Simulation summary

A substitutional Nb impurity at the Ti site in Si<sub>3</sub>TiWZr<sub>3</sub> in P-6c2, hexagonal (1 in 4) was studied in HSE06, where its DOS near E<sub>F</sub> (about ±0.4 eV) equals 0.444 states/eV per atom. In the lab, HgO (Pnma) shows a = 6.613, b = 5.521, c = 3.522 Å (diffraction, on the paper's own axes). Within r2SCAN+D3(BJ), montroydite (mercury oxide) (remark: doubtful) is found to have an a-axis length of 6.640 Å. A neutral vacant As site (site 2 of 6) in Al<sub>2</sub>As<sub>6</sub>BGa<sub>3</sub> in P3m1, trigonal (48-atom cell, from the pure elements) was studied in optB88-vdW (remark: doubtful: it includes the strain energy of another functional's geometry), where its ΔE<sub>f</sub> equals 3.4 eV. CaO<sub>8</sub>Zn<sub>7</sub> in P3m1, trigonal was studied in GGA-PBEsol, where its elastic constant C<sub>13</sub> equals 103.9 GPa, its elastic constant C<sub>33</sub> equals 181.3 GPa, its elastic constant C<sub>44</sub> equals 32.20 GPa and its Poisson's ratio (Hill) equals 0.381.